Simulation summary

crystal & symmetry & system & functional & remark & mean atomic volume [Å³ per atom] & measured \\
\hline
Hg3ZnSTe3 & #160 & +2.4% biaxial strain in the (11-20) plane & Stillinger-Weber (force field) & - & 30.6 & - \\
Sc3RbCu2O6 & #12 & - & r²SCAN & - & 14.1 & - \\
Hf6NiAl2 & #189 & - & r²SCAN & - & 19.5 & - \\
YVCu2Te4 & #10 & - & r2SCAN+D3(BJ)-ATM & - & 26.1 & - \\
TaGeSi & P4/mmm & - & GGA-PBEsol & - & 15.1 & - \\
In3GaN2Sb2 & #8 & - & r²SCAN & - & 22.3 & - \\
Cu5S4Te & #160 & - & HSE & - & 18.7 & - \\
HgZn3S3Te & #160 & -1.6% uniaxial strain along [1-100] & r²SCAN & - & 22.9 & - \\
GaAlSeS & #156 & - & r2SCAN+rVV10 & - & 23.2 & - \\
V5Mg & #65 & - & GGA-PBEsol & - & 13.9 & - \\
InAlN2 & #26 & - & SevenNet-0 (machine-learned potential) & - & 13.1 & - \\
NiAs-type TiAs & P63/mmc & at 8 GPa & HSE & - & 16.4 & - \\
cubic perovskite LiTaO3 & - & - & SCAN+rVV10 & - & 12.0 & LiTaO3 (R3c): volume 10.57 Å³/atom (293 K, diffraction) \\
BeAg2SnTeSe3 & #1 & - & GGA-PBEsol & - & 25.1 & - \\
Co3PdNi8 & #12 & - & HSE & doubtful: the cell isn't fully relaxed & 11.8 & - \\
TlCu3O2 & #3 & at 5 GPa & PET-MAD-S 1.6 (machine-learned potential) & doubtful: it relaxed to a cell whose proportions differ from the given one's by over 8% & 14.5 & - \\
HfS & #186 & - & r²SCAN & - & 20.8 & - \\
NaIn2GaI4 & P2/m & - & GGA-PBEsol & - & 36.3 & - \\
YGaSe3 & #156 & - & MACE-MPA-0+D3(BJ) (machine-learned potential) & - & 26.6 & - \\
Ag2AlBS4 & #82 & -1.5% biaxial strain in the (001) plane & optB88-vdW & - & 19.1 & - \\
Hf2WN3 & #139 & - & SevenNet-l3i5 (machine-learned potential) & - & 11.5 & - \\
In3Ga5P2As6 & #160 & +1.6% biaxial strain in the (0001) plane & MACE-MPA-0+D3(BJ) (machine-learned potential) & - & 24.9 & - \\
ZnTiN2 & #122 & +1.5% biaxial strain in the (001) plane & GGA-PBEsol & - & 11.9 & - \\
Ga3AlNSb3 & Pm & - & r2SCAN+D4 & - & 22.9 & - \\
ZrP2O6F2 & #164 & - & rVV10 & - & 13.9 & - \\
SrZn2F6 & #162 & -2% uniaxial strain along [1-100] & GGA-PBEsol & - & 14.0 & - \\
Sc3Cu2Zn & #123 & - & AM05 & - & 17.1 & - \\
Rb2CrCl4 & #139 & - & HSE & - & 30.1 & volume 29.78 Å³/atom (diffraction) \\
V2W & #139 & - & rev-vdW-DF2 & - & 14.1 & - \\
Zn2Zr3O8 & #12 & - & SevenNet-0 (machine-learned potential) & - & 13.3 & - \\
Cd5HgS6 & P31m & - & PET-OMat-S (machine-learned potential) & - & 26.3 & - \\
Pb2CdSnTe4 & #99 & - & LDA & - & 30.3 & - \\